We ran PBEsol on Pt₈V [I4/mmm] and found that its volume is 14.7 Å³ per atom.

When the (010) face of HgTi₂Br₄ [C2/m] (3.4 Å thick layer) is calculated with r²SCAN, the ionization potential is 3.93 eV.

We ran r2SCAN+rVV10 on Sn substituting for In (site 1 of 8) in In4P3Sb [P1] (1 in 16) (remark: doubtful: it includes the strain energy of another functional's geometry) and found that its substitution energy is 1.16 eV.

When Zn substituting for Ag in AgCu6 [I4/mmm] (1 in 5) is calculated with r2SCAN+SOC (remark: doubtful: it includes the strain energy of another functional's geometry), the substitution energy is -0.60 eV.

When the (010) face of Pb₃S₂Se [C2/c] (12.7 Å thick layer) is calculated with LDA (remark: doubtful: it includes the strain energy of another functional's geometry), the surface energy is 0.58 J/m².

We ran r²SCAN on Li at the Cu position (Li_Cu) (site 1 of 3) in Sn₃Cu₄AuLa₂ [C222] (sublattice concentration 1/12) and found that its substitution energy is -0.38 eV.

We ran SG4 on NiNb [Pmma] and found that its density of states within about 0.4 eV of the Fermi level is 1.003 states/eV per atom.

When wurtz-stannite CdAg₂GeS₄ is calculated with HSE06, the theoretical band gap is 1.82 eV. In experiments on CdAg2GeS4 (Pna21), the band gap is 2.32 eV (UV/vis/NIR diffuse reflectance).

When the (100) face of Al₃B₂As₅ [I-4m2] (7.4 Å thick layer) is calculated with HSE06, the theoretical smallest direct gap is 1.394 eV.

When CrRbSe₂ [R3m] is calculated with PBEsol+DMFT, the theoretical band gap is 1.35 eV.

We ran LDA on the (10-10) surface of Rb2LiCrBr6 [P-3m1] (12.6 Å film) and found that its ionization potential is 5.21 eV.

We ran HSE06 on the (010) face of RhTiCoSe₄ [Cm] (3.5 Å thick layer) (remark: doubtful: it includes the strain energy of another functional's geometry) and found that its surface energy is 0.40 J/m².

When SnPd₁₄Zr [P4/mmm] is calculated with r²SCAN, the density of states within about 0.4 eV of the Fermi level is 0.918 states/eV per atom.

When the neutral S vacancy (V_S) (site 7 of 8) in Mo₂TiWS₈ [P3m1] (36 atoms/cell) is calculated with r²SCAN, the density of states within about 0.4 eV of the Fermi level is 0.187 states/eV per atom.

We ran PET-OMat-S (machine-learned potential) on Zn₃Ni₂Nb [P4/mmm] (remark: without LO-TO splitting) and found that its top optical phonon is 239 cm⁻¹.

When Ag at the Pt position (Ag_Pt) in PtFe₃ [R-3m] (sublattice concentration 1/8) is calculated with PBEsol, the substitution energy is 1.48 eV.

When the (111) face of Ru₆Hf₂C [Fm-3m] (9.1 Å thick layer) is calculated with r²SCAN, the work function is 4.73 eV.

We ran LDA on a neutral O interstitial defect (Oᵢ) in PdCoSb₂ [P-3m1] (36 atoms/cell) and found that its density of states within about 0.4 eV of the Fermi level is 0.607 states/eV per atom.

When Sc at the Ca position (Sc_Ca) (next to 4 Ca and 12 Pt) in InPt₈Ca₃ [Cm] (sublattice concentration 1/9) is calculated with vdW-DF3-opt2, the density of states within about 0.4 eV of the Fermi level is 0.501 states/eV per atom.

We ran SevenNet-l3i5 (machine-learned potential) on NbTaTi₃ [C2/m] (remark: without LO-TO splitting) and found that its top optical phonon is 168 cm⁻¹.

When Zr2TiGaC [Cmcm] is calculated with HISS, the density of states within about 0.4 eV of the Fermi level is 0.500 states/eV per atom and the energy of mixing from Ti3GaC and Zr3GaC in the Cmcm structure is 61.05 meV/atom.

When a slab model of the (001) surface of In₂Mg₂Ca₃ (~10 Å thick, indexed on the ordered crystal's axes, outermost Ca replaced by Ba) is calculated with PBEsol, the work function is 2.07 eV.

We ran PET-OMat-S (machine-learned potential) on the (001) face of MnP-type NiSi [Pnma] (5.5 Å thick layer) and found that its surface energy is 1.79 J/m².

When a neutral Cr-on-Mo antisite (Cr_Mo) in CrMo₃Hf₂ [R-3m] (24 atoms/cell) is calculated with HSE06, the density of states within about 0.4 eV of the Fermi level is 0.456 states/eV per atom.

When the (010) face of In₄NP₂As [Cm] (10.1 Å thick layer) is calculated with HSE06, the ionization potential is 5.47 eV.

When Ge at the C position (Ge_C) in α-Ti₃C₂Si (sublattice concentration 1/16) is calculated with PBEsol, the substitution energy is 3.91 eV.

We ran HSE06 on the (001) surface of Ag2Zn8Ga [C2/m] (6.3 Å film) and found that its theoretical band gap is 0.00 eV.

We ran PBEsol on PdY₂Ca [P4/mmm] and found that its density of states within about 0.4 eV of the Fermi level is 1.164 states/eV per atom.

When Br substituting for S in Ti2InS [R-3m] (14.3% Br) is calculated with HSE06, the density of states within about 0.4 eV of the Fermi level is 0.622 states/eV per atom.

We ran HSE06 on the (001) face of Sc₃SeS₂ [Immm] (22.2 Å thick layer) and found that its work function is 2.97 eV.

We ran HSE06 on the (010) face of HfTl₂Se₃ [P2₁/m] (7.9 Å thick layer) and found that its surface energy is 0.25 J/m².

When PtZnCaGe₂ [I-4m2] is calculated with r²SCAN, the theoretical band gap is 0.00 eV.